DFT results

Task: estimate the LAK result for orthorhombic niobium molybdenum selenide NbMo3Se8 [Pmm2] (remark: doubtful: it includes the strain energy of another functional's geometry).
Answer: E_f -0.69 eV atom⁻¹

Task: estimate the GGA-PBEsol result for cubic cesium silver gallium fluoride Cs2AgGaF6 [Fm-3m].
Answer: lowest optical phonon frequency at Γ (imaginary shown as negative) 73.11 cm-1

Task: estimate the PET-OMat-S (machine-learned potential) result for tetragonal intermetallic Ni2AuSn [P4/mmm].
Answer: polycrystalline shear modulus in the Voigt-Reuss-Hill approximation 42.28 GPa, Hill Young's modulus EH 115.6 GPa, C11 209.5 GPa, C12 94.87 GPa, C13 131.2 GPa and C33 171.2 GPa

Q: What does HSE03 give for a freestanding sheet of CoC2N2S2 (+6% uniaxial strain in its plane, at right angles to a shortest lattice vector)?
A: The net magnetization is 0.14 μB/atom.

Q: What does GGA-PBEsol give for a freestanding sheet of hafnium titanium selenide Hf2TiSe6 (-1% uniaxial strain along a shortest lattice vector)?
A: The E_vac − EF is 5.27 eV.

Task: estimate the GGA-PBEsol result for orthorhombic perovskite CdSnO3.
Answer: total energy with respect to the C2/m structure -80.85 meV atom⁻¹

Task: estimate the optB88-vdW result for cubic titanium fluoride TiF [Fm-3m] (at 10 GPa).
Answer: average DOS within approximately ±0.2 eV of the Fermi level 1.013 states/eV per atom and Fermi-surface average of vF 4.310 10⁵ m/s

Task: estimate the GGA-PBE result for orthorhombic GeO2 [C2221] (remark: doubtful).
Answer: hole effective mass mh* harmonically averaged over directions 4.326 m_e

Q: What does r²SCAN give for L12 TiPd3 [Pm-3m]?
A: The C44 is 118.1 GPa, the Poisson's ratio (Voigt–Reuss–Hill average) is 0.299, the vL (polycrystal) is 5.602 km/s, the polycrystalline transverse sound velocity is 3.002 km/s and the Debye temperature (elastic) is 406.4 K.

Q: What does B3LYP give for cubic B4PN3 [P-43m]?
A: The calculated electronic band gap is 3.49 eV.

Task: estimate the SevenNet-0 (machine-learned potential) result for hcp Sn.
Answer: polycrystalline shear modulus in the Voigt-Reuss-Hill approximation 3.05 GPa, Hill Young's modulus EH 8.97 GPa, total energy with respect to the I4/mmm structure -11.74 meV atom⁻¹, Poisson's ratio (Voigt–Reuss–Hill average) 0.469, vL (polycrystal) 2.721 km/s and polycrystalline transverse sound velocity 0.658 km/s
When Sn (I41/amd) is measured, the shear modulus is 21 GPa, the Poisson's ratio is 0.36, the longitudinal speed of sound is 3.3 km/s (isotropic) and the transverse speed of sound is 1.67 km/s (polycrystal, 295 K). When Sn (β (tetragonal), I41/amd) is measured, the Young's modulus is 44 GPa.

Q: What does GGA-PBE give for hexagonal gallium indium oxide GaInO3 [P63/mmc] (on the lattice of ScInO3) (remark: without LO-TO splitting)?
A: The maximum zone-center phonon frequency (no LO-TO splitting) is 524 cm-1.